First-principles data

Q: What does DFT-PBEsol give for a substitutional In impurity at the Ga site (InGa) in a sheet of GaTe (1 in every 18 substituted)?
A: The cell parameter a is 4.065 angstrom, the height difference Δz between the highest and lowest atoms is 5.146 angstrom, the mean dopant-site bond length (CN = 4) is 2.752 angstrom and the areal strain based on area per atom is 0.559 %.

Task: estimate the DFT (r2SCAN) result for a substitutional Mn impurity at the Cu site (MnCu) in Cu2TlTe2 (I4/mmm, #139) (1 in every 10 substituted).
Answer: cell parameter a 4.062 angstrom, cell length c 15.39 angstrom, mean dopant-site bond length (CN = 8) 2.807 angstrom and volume change per atom 1.670 %

Q: What does PBE+D3(BJ) give for Sb2SeTe2 (R-3m, #166)?
A: The cell parameter a is 4.189 angstrom, the cell length c is 58.40 angstrom, the ρ_calc is 6.485 g/cm³, the avg. NN distance r_NN is 2.957 angstrom and the average interlayer distance d is 9.732 angstrom.

Q: What does DFT-PBE give for Pb substituting for In in wurtzite InN (P63mc) (12.5% Pb)?
A: The cell parameter a is 3.609 angstrom, the cell length c is 5.858 angstrom, the mean dopant-site bond length (CN = 4) is 2.276 angstrom and the volume change per atom is 2.820 %.

Q: What does DFT-PBEsol give for a substitutional Al impurity at the Sn site (AlSn) in GdPt2Sn (P63/mmc, #194) (x_Al = 12.5%)?
A: The cell parameter a is 4.507 angstrom, the cell length c is 9.012 angstrom, the mean dopant-site bond length (CN = 6) is 2.620 angstrom and the volume change per atom is -0.861 %.

Q: What does DFT-PBEsol give for W2MoGe2Si4 (Cm, #8)?
A: The cell parameter a is 8.564 angstrom, the unit cell dimension b is 3.232 angstrom and the cell length c is 9.719 angstrom.

Experiment gives FeCo (wairauite, Pm-3m) a density of 8.23 g/cm³ (calculated from X-ray cell).
Q: What does DFT-PBEsol give for FeCo (P-6m2)?
A: The cell parameter a is 2.423 angstrom, the cell length c is 3.862 angstrom, the ρ_calc is 9.707 g/cm³, the avg. NN distance r_NN is 2.385 angstrom and the shortest interatomic distance is 2.385 angstrom.

Task: estimate the DFT-PBE result for ordered Ge0.75Si0.25 (Cm, #8).
Answer: cell parameter a 13.31 angstrom, unit cell dimension b 4.021 angstrom and cell length c 11.34 angstrom

Task: estimate the DFT-PBEsol result for S substituting for Se in PdSbSe (P213) (1 in 8).
Answer: cell parameter a 6.295 angstrom, mean dopant-site bond length (CN = 4) 2.546 angstrom and volume change per atom -0.797 %

Task: estimate the DFT-PBE result for In2AsSb (P4mm).
Answer: cell parameter a 5.758 angstrom and cell length c 13.07 angstrom

Q: What does DFT (r2SCAN) give for ZrSi4GeN8 (I-4, #82)?
A: The cell parameter a is 6.753 angstrom and the cell length c is 6.597 angstrom.

Q: What does DFT-PBEsol give for GeTi3O8 (Immm)?
A: The cell parameter a is 5.872 angstrom, the unit cell dimension b is 6.434 angstrom and the cell length c is 6.442 angstrom.

In experiments on SnSe2 (P-3m1), a = 3.808, c = 6.129 Å (powder X-ray diffraction) and the density is 6.01 g/cm³ (trigonal).
Q: What does PBE+D3(BJ) give for 1T-SnSe2 (P-3m1, #164)?
A: The cell parameter a is 3.840 angstrom, the cell length c is 5.988 angstrom, the ρ_calc is 6.008 g/cm³, the avg. NN distance r_NN is 2.730 angstrom and the average interlayer distance d is 5.988 angstrom.

Task: estimate the PBE+D3(BJ) result for TaSnS4 (P2/m).
Answer: cell parameter a 5.631 angstrom, unit cell dimension b 3.510 angstrom, cell length c 6.462 angstrom, ρ_calc 5.564 g/cm³, avg. NN distance r_NN 2.488 angstrom and angle β between the conventional lattice vectors a and c 90.97 °

Q: What does DFT-PBE give for ordered Sn0.25Si0.25Ge0.5 (Pm, #6)?
A: The cell parameter a is 7.240 angstrom, the unit cell dimension b is 4.170 angstrom and the cell length c is 10.23 angstrom.

Task: estimate the DFT-PBEsol result for a substitutional N impurity at the O site (NO) in Li8ZrO6 (R-3, #148) (x_N = 8.33%).
Answer: cell parameter a 5.480 angstrom, cell length c 15.51 angstrom, mean dopant-site bond length (CN = 7) 2.114 angstrom and volume change per atom 1.437 %